Within DFT (PBE), Al8NiTiPt2Co4 in Imm2 (ε_biax = +1% in the (001) plane) is found to have a lattice constant a of 6.626 Å, a lattice constant b of 8.055 Å, a lattice constant c of 7.958 Å, a density of 7.415 g/cm³, a mean distance to the nearest neighbour of 2.504 Å and a shortest distance from Ni to its first shell of neighbours of 2.428 Å.
Within SevenNet-0 (machine-learned potential), SnBi2PbO6 in P4/mmm (remark: without LO-TO splitting) is found to have a highest zone-center phonon of 505 cm⁻¹.
ZrAs in Fm-3m was studied in SCAN, where its volume equals 20.2 Å³ per atom. When ZrAs (P63/mmc) is measured, the volume is 20.16 Å³/atom (diffraction).
A 2D sheet of GeSe (germanium selenide) was studied in PW91, where its electron affinity equals 3.46 eV.